monoclinic NaOH | SevenNet-0 (machine-learned potential) | formation energy from the elements -1.36 eV/atom; vs experiment: NaOH (rhombic, Cmcm): formation enthalpy -425 kJ/mol, or -1.47 eV/atom (298 K)
Fe3Co2Ni in P-3m1 | DFT-PBE | magnetic moment per atom 2.07 μB per atom
CoSe, isolated sheet | DFT-PBE | WF 4.19 eV
LaYSc2O6 in Cm, +2.25% uniaxial strain along [100] | DFT-PBEsol | total energy per atom referenced to zero strain 2.312 meV/atom | uniaxial stress (tension positive) 2.676 GPa
KMgSb in P4/nmm | PET-OMat-S (machine-learned potential) | G_VRH 13.97 GPa | Hill Young's modulus E_H 34.56 GPa | C11 50.83 GPa | C12 7.61 GPa | C13 12.57 GPa | C33 32.43 GPa
14H-SiC, -1.6% uniaxial strain along [1-100] | DFT-r2SCAN | volume per atom 10.2 Å3/atom; vs experiment: unstrained SiC (P3m1): volume 10.35 Å³/atom (diffraction)
ordered Ba0.5Sr0.5Zr0.5Ti0.5O3 in Pmm2 | DFT-HSE06 | calculated minimum direct band gap 4.047 eV
FeCoB2 in Cc | DFT-PBE | magnetic moment per atom 0.25 μB per atom
GaAl2 in P-3m1 | PBEsol+SOC | electronic DOS in a window of about ±0.2 eV centered on the Fermi energy 0.391 states/eV per atom | average Fermi velocity 14.35 10⁵ m/s
SnGe in F-43m | WC | density of states at the Fermi energy 0.040 states/eV per atom | G_VRH 30.73 GPa | Hill Young's modulus E_H 77.26 GPa | C11 82.32 GPa | C12 38.33 GPa | C44 38.45 GPa
ordered CaCl1.5Br0.5 in P-6m2 | DFT-PBE | ε_s 8.0
chalcopyrite CuAlSe2 | DFT-PBE | electron effective mass m* 0.11 m_0